hexagonal SrIrZn2(10-10) surface (P63/mmc), film thickness 3.7 Å / HSE / work function: 3.8 eV
cubic W6IrAl (Pm-3), Sn_{Al}, 1 of 4 replaced / LDA / DOS near EF (about ±0.4 eV): 0.740 states/eV per atom
4Hb-tantalum(IV) sulfide, atomically thin sheet, 1L / HISS+SOC / work function: 5.2 eV; vs experiment: TaS2 (P-3m1): work function = 5.2 eV
trigonal SiBi4Te7 (P-3m1), Sn_{Bi} (site 1 of 2), 1 of 16 replaced / r2SCAN+rVV10 / energy of substitution: 0.1 eV
trigonal BaSc2S3(11-20) surface (P-3m1), film thickness 5.7 Å / optB88-vdW / DOS near EF (about ±0.2 eV): 0.553 states/eV per atom
tetragonal W6Mo(100) surface (I4/mmm), film thickness 6.3 Å / r²SCAN / calculated energy band gap: 0.0 eV
hexagonal CaPt2In (P63/mmc), Zr_{Ca}, 1 of 8 replaced / GGA-PBEsol / DOS near EF (about ±0.4 eV): 0.435 states/eV per atom
SnGe2SiO8 (P2/m), neutral Si vacancy, 48-atom cell / r²SCAN / total magnetic moment per cell: 4 μ_B / largest atomic spin magnetic moment: 0.650 μ_B
tetragonal EuMg2H6 (P4/mmm), V_{H}^{×} (14-fold site), periodic cell with 36 atoms / GGA-PBEsol / calculated electronic gap between occupied and empty levels: 0.000 eV
ilmenite-type ZnGeO3 (R-3), Co substituting for Zn, 1 in 8 / LDA / calculated electronic gap between occupied and empty levels: 0.000 eV
trigonal Ge2Te3 (P-31m), atomically thin sheet, 2L / r2SCAN+SOC (remark: doubtful) / DOS near EF (about ±0.2 eV): 0.353 states/eV per atom
tetragonal Cd2HgS2Te(100) surface (I-4m2), film thickness 10.8 Å / GGA-PBEsol / γ_surf: 0.3 J/m2
rhombohedral Mn3Fe3Co (R3m) / vdW-DF (remark: not the ground state; doubtful) / DOS near EF (about ±0.2 eV): 1.486 states/eV per atom / spin polarization near the Fermi level: -3.67 % / largest atomic spin magnetic moment: 0.998 μ_B
orthorhombic BaRhIn2(001) surface (Cmcm), film thickness 16.0 Å / GGA-PBEsol / DOS near EF (about ±0.2 eV): 0.610 states/eV per atom
tetragonal ordered Mg2Hf0.25Zr0.75Pb (I4/mmm) / HISS / calculated energy band gap: 0.0 eV
orthorhombic Nb6Mo5Rh(001) surface (Immm), film thickness 13.5 Å / r²SCAN / γ_surf: 2.9 J/m2